Calculated properties

Within rev-vdW-DF2, PbSn3O4 [Cm, #8] is found to have a volume of 18.2 Å³/atom.

LiTlTaP3 [Ama2, #40] was studied in PBE, where its computed band gap equals 0.00 eV.

Within PET-MAD-S 1.6+D3(BJ) (machine-learned potential), gamma-lithium aluminium oxide ((001) plane strained biaxially by -0.8%) is found to have a volume of 10.1 Å³/atom. Measurements on unstrained LiAlO2 (P41212) find a volume of 10.43 Å³/atom (345 K, diffraction).

laffittite (AgHgAsS3) ((001) plane strained biaxially by -0.5%) was studied in HSE06@PBE, where its computed smallest direct gap equals 2.215 eV. As measured, unstrained AgHgAsS3 (Cc) has an optical gap of 1.9 eV (at an unstated temperature).

AgCu [P4/mmm, #123] was studied in EAM (force field) (remark: without LO-TO splitting), where its highest zone-center phonon equals 209 cm-1.

Within PBEsol, TaWMo4P6 [Pmm2, #25] ((010) plane strained biaxially by +1.6%) is found to have a lattice constant a of 3.268 Å, a lattice constant b of 9.513 Å, a lattice constant c of 5.669 Å, a density of 8.804 g/cm³, a mean distance to the nearest neighbour of 2.455 Å and a shortest distance from P to its first shell of neighbours of 2.447 Å.

Li2O (dilithium oxide) [Pn-3m, #224] was studied in r2SCANh, where its computed band gap equals 4.05 eV. Measurements on Li2O (Fm-3m) find a band gap of 8.0 eV (single crystal).

Ta5W2C7 [R-3m, #166] was studied in r²SCAN, where its density of states within about 0.4 eV of the Fermi level equals 0.344 states/eV per atom.

Within PBEsol, TiNbO4 [R-3m, #166] is found to have a magnetic moment of 0.16 μB/atom.

Within PBEsol, MgSnN2 (magnesium tin nitride) [R3m, #160] is found to have a shear modulus (Hill average) of 54.36 GPa, a Young's modulus (Hill average) of 142.1 GPa, an elastic constant C11 of 225.3 GPa, an elastic constant C12 of 90.07 GPa, an elastic constant C13 of 60.44 GPa and an elastic constant C33 of 230.5 GPa.

Within r²SCAN, Sb [R-3] is found to have a density of 6.331 g/cm³, a mean distance to the nearest neighbour of 2.917 Å, a lattice constant a of 11.02 Å, a lattice constant c of 7.283 Å and a mean distance from the Sb site to its 4 nearest neighbours of 3.040 Å. As measured, Sb (grey, R-3m) has a density of 6.68 g/cm³ (293 K).

Within HSE06@PBE, ordered ZnS0.5Se0.5 [Cm, #8] ((100) plane strained biaxially by -1%) is found to have a computed band gap of 2.79 eV.

Within r²SCAN, SnGeSi2O8 [Cmm2] is found to have a lattice constant a of 6.123 Å, a lattice constant b of 6.266 Å, a lattice constant c of 5.755 Å, a density of 5.647 g/cm³, a mean distance to the nearest neighbour of 1.814 Å and a shortest distance from O to its first shell of neighbours of 1.767 Å.

Within PBEsol, anti-CdCl2-type dicesium oxide ((0001) plane strained biaxially by +1.2%) is found to have a volume of 34.4 Å³/atom. Measurements on unstrained Cs2O (R-3m) find a volume of 33.10 Å³/atom (diffraction).

Within PBE+D3(BJ), InGaS2 [R3m] is found to have a volume of 23.7 Å³/atom.

TiNbSi4 [Amm2, #38] (uniaxial [001] strain of -3%) was studied in PET-OMat-S (machine-learned potential), where its energy relative to the unstrained cell equals 7.483 meV/atom and its uniaxial stress, positive in tension equals -5.566 GPa.

lautite (CuAsS) [Pnma] (+1% biaxial strain in the (001) plane) was studied in PBE, where its volume equals 20.3 Å³/atom. Experiment gives unstrained CuAsS (Pnma) a volume of 19.35 Å³/atom (298 K, diffraction).

Within PBE, IrRhPt6 [P-6m2, #187] (-3.6% biaxial strain in (0001), no Poisson relaxation) is found to have a computed band gap of 0.00 eV.

NiPt [R-3m, #166] was studied in PBEsol, where its volume equals 13.0 Å³/atom.

Within WC, Na2Zn2CSe [P4mm] (+1.5% uniaxial strain along [110]) is found to have a computed band gap of 0.49 eV.

Within HSE06@PBE, SnSSe [Cm, #8] is found to have a computed smallest direct gap of 1.578 eV.

Sc2InAlO6 [R3] (R3 order with 54% unlike pairs) was studied in PBE, where its computed band gap equals 3.44 eV.

hexagonal GaTe [P63/mmc] was studied in rev-vdW-DF2 (remark: doubtful), where its shear modulus (Hill average) equals 15.86 GPa, its Young's modulus (Hill average) equals 39.02 GPa, its elastic constant C11 equals 70.67 GPa, its elastic constant C12 equals 18.46 GPa, its elastic constant C13 equals 7.71 GPa and its elastic constant C33 equals 30.01 GPa.

Within r²SCAN, InLiO [C2/m, #12] (pressure: 4 GPa) is found to have a lattice constant a of 6.196 Å, a lattice constant b of 7.057 Å, a lattice constant c of 8.426 Å, a density of 4.969 g/cm³, a mean distance to the nearest neighbour of 1.970 Å and a shortest distance from In to its first shell of neighbours of 2.048 Å.

Within PBEsol, NaBiHf2O6 [R3, #146] (in the NaBiTi2O6 lattice) is found to have a hole mass (harmonic mean over directions) of 1.965 m_e.

Au5Ag2 [R-3m] was studied in PET-OMAD-S (machine-learned potential), where its elastic constant C44 equals 21.40 GPa, its Poisson's ratio (Hill average) equals 0.414, its longitudinal speed of sound in a polycrystal equals 3.285 km/s, its transverse speed of sound in a polycrystal equals 1.258 km/s and its elastic Debye temperature equals 165.7 K.

Within PET-OMAD-S (machine-learned potential), TaHf4C2N3 [R-3m, #166] ((0001) plane strained biaxially by +0.8%) is found to have an energy relative to the unstrained cell of 2.129 meV/atom and a mean in-plane stress, positive in tension of 3.688 GPa.

alpha-molybdenum(IV) telluride (pressure: 0.5 GPa) was studied in LDA, where its lowest optical phonon at the zone centre (negative if imaginary) equals 32.74 cm⁻¹.

hexagonal La2O3 [P-3m1] was studied in PBE+D3(BJ)-ATM, where its lowest optical phonon at the zone centre (negative if imaginary) equals 100.7 cm⁻¹, its mean electronic relative permittivity equals 4.796, its long-wavelength refractive index (mean over directions) equals 2.190 and its birefringence (extraordinary less ordinary index) equals -0.024. Experiment gives La2O3 (P-3m1) an electronic permittivity of 4 (refractive index squared) and a refractive index of 1.89 (at 2000 nm).

ordered LiGa0.5Al0.5O2 [C2/m, #12] ((001) plane strained biaxially by +1%) was studied in PBE, where its electron effective mass equals 0.45 m_e.

Within SCAN, Sn5Si2C [P3m1, #156] (remark: doubtful: it includes the strain energy of another functional's geometry) is found to have a formation energy of 0.66 eV/atom.

Within PET-MAD-S 1.6+D3(BJ) (machine-learned potential), InGaPAs [Pmm2] (+0.5% biaxial strain in the (100) plane) (remark: without LO-TO splitting) is found to have a highest zone-center phonon of 323 cm-1.